r²SCANh gives a substitutional Sr impurity at the Ba site in Ba1 Mg1 O7 Te2 in Ama2 (1 in 4) a calculated width of the largest electronic gap close to E_F of 3.633 eV and a calculated E_LUMO − E_HOMO of 3.633 eV. HSE predicts that a neutral C vacancy (site 3 of 4) in ZrSi2C3 in Pmm2 (48-atom cell) has a calculated width of the largest electronic gap close to E_F of 0.630 eV and a calculated E_LUMO − E_HOMO of 0.630 eV. r²SCAN predicts that CsRb2Ag3Bi2 in R-3m has a calculated width of the largest electronic gap close to E_F of 1.353 eV and a calculated E_LUMO − E_HOMO of 1.353 eV. HSE gives Na2 Ni1 O2 in Cmc2₁ a calculated width of the largest electronic gap close to E_F of 3.820 eV and a calculated E_LUMO − E_HOMO of 3.820 eV. GGA-PBEsol gives Cl substituting for Se (next to 3 Mg and 3 Pb) in MgPb3Se2Te2 in R3m (1 in 8) a calculated width of the largest electronic gap close to E_F of 0.319 eV and a calculated E_LUMO − E_HOMO of 0.000 eV. HSE gives a substitutional Al impurity at the Ge site (site 1 of 5) in Ge6 Se7 Sn2 Te1 in Cm (1 in 12) a calculated width of the largest electronic gap close to E_F of 0.329 eV, a calculated E_LUMO − E_HOMO of 0.329 eV, a M_tot per cell of 1 Bohr magnetons and a maximum site-projected spin moment of 0.204 Bohr magnetons. r²SCAN predicts that a substitutional Mg impurity at the Bi site in tetragonal zircon bismuth vanadate (1 in 6) has a calculated width of the largest electronic gap close to E_F of 2.554 eV and a calculated E_LUMO − E_HOMO of 0.000 eV. HSE06+D3(BJ) gives In3 P1 Si3 Te8 in C2/m (far pair) a calculated width of the largest electronic gap close to E_F of 0.855 eV and a calculated E_LUMO − E_HOMO of 0.000 eV. HSE predicts that a substitutional Sb impurity at the Zr site in S3 Tl2 Zr1 in P2₁/m (1 in 4) has a calculated width of the largest electronic gap close to E_F of 0.902 eV and a calculated E_LUMO − E_HOMO of 0.000 eV. r²SCAN0 gives a substitutional Bi impurity at the Fe site in Fe1 La2 Li1 O6 in R-3 (1 in 4) (remark: not the ground state) a calculated width of the largest electronic gap close to E_F of 3.280 eV, a calculated E_LUMO − E_HOMO of 3.280 eV, a M_tot per cell of 9 Bohr magnetons and a maximum site-projected spin moment of 2.873 Bohr magnetons. HSE predicts that a neutral Ag interstitial in InGaZnO4 in R3m (28-atom cell) has a calculated width of the largest electronic gap close to E_F of 1.832 eV and a calculated E_LUMO − E_HOMO of 0.000 eV. Measurements on undoped InGaZnO4 (R-3m) find a band gap of 3.27 eV (powder, optical gap). HSE predicts that a substitutional As impurity at the Se site in K2 Se1 Sn1 Te1 in P-1 (1 in 6) (remark: doubtful: a hybrid seldom loses a moment, so this one has probably kept a false state from its start) has a calculated width of the largest electronic gap close to E_F of 1.092 eV, a calculated E_LUMO − E_HOMO of 0.000 eV, a M_tot per cell of 0.000 Bohr magnetons and a maximum site-projected spin moment of 0.000 Bohr magnetons. LDA predicts that a neutral vacant Al site (site 1 of 3) in Al3 As3 Ga4 P4 in R3m (42-atom cell) has a calculated width of the largest electronic gap close to E_F of 1.050 eV and a calculated E_LUMO − E_HOMO of 0.000 eV. r²SCAN+D3(BJ)-ATM predicts that a substitutional S impurity at the Cl site (3-fold site) in α-Y₂NCl₃ (1 in 12) has a calculated width of the largest electronic gap close to E_F of 3.042 eV and a calculated E_LUMO − E_HOMO of 0.534 eV. HSE predicts that a neutral O interstitial defect in Ga1 N6 Sc3 Y2 in C2/m (36-atom cell) has a calculated width of the largest electronic gap close to E_F of 1.848 eV and a calculated E_LUMO − E_HOMO of 1.848 eV. HSE gives a substitutional Cl impurity at the S site (site 5 of 5) in Cd5 Mg2 S5 Se2 in Cm (10% Cl) a calculated width of the largest electronic gap close to E_F of 1.940 eV and a calculated E_LUMO − E_HOMO of 0.000 eV. mBEEF predicts that a neutral N-on-C antisite defect in Al4 C1 N2 O1 in I-42m (40-atom cell) has a calculated width of the largest electronic gap close to E_F of 2.493 eV and a calculated E_LUMO − E_HOMO of 0.000 eV. r²SCAN+rVV10 gives a neutral vacant Au site in Au1 Br3 Fr4 in Cmmm (32-atom cell) a calculated width of the largest electronic gap close to E_F of 2.865 eV and a calculated E_LUMO − E_HOMO of 0.402 eV. CAM-B3LYP gives a substitutional Al impurity at the Se site (site 2 of 2) in selenium dioxide (SeO₂) in Pmc2₁ (1 in 8) (remark: doubtful) a calculated width of the largest electronic gap close to E_F of 6.520 eV. DD-RSH-CAM predicts that Lu substituting for Ta in wolframite-type ScTaO4 in P2/c (12.5% Lu) (remark: doubtful) has a calculated width of the largest electronic gap close to E_F of 3.501 eV. HSE predicts that a substitutional As impurity at the vanadium site in alpha-vanadium pentoxide in Pmmn (25% As) (remark: doubtful: it relaxed to a cell whose proportions differ from the given one's by over 8%) has a calculated width of the largest electronic gap close to E_F of 2.569 eV and a calculated E_LUMO − E_HOMO of 2.569 eV. In experiments on undoped V2O5 (Pmmn), the optical gap is 2.31 eV (powder, diffuse reflectance). evGW0@r²SCAN gives hexagonal InGaO₃ in P6₃/mmc a calculated width of the largest electronic gap close to E_F of 3.524 eV and a calculated E_LUMO − E_HOMO of 3.524 eV. As measured, InGaO3 (β-Ga2O3 type, C2/m) has a band gap of 3.3 eV (approximate). v2-sregTM predicts that Cd4HgS2Se3 in P1 has a calculated width of the largest electronic gap close to E_F of 0.632 eV and a calculated E_LUMO − E_HOMO of 0.632 eV. HSE gives a neutral vacant O site (site 5 of 5) in Ni1 O10 Se2 V2 in P-1 (30-atom cell) (remark: doubtful) a calculated width of the largest electronic gap close to E_F of 2.476 eV.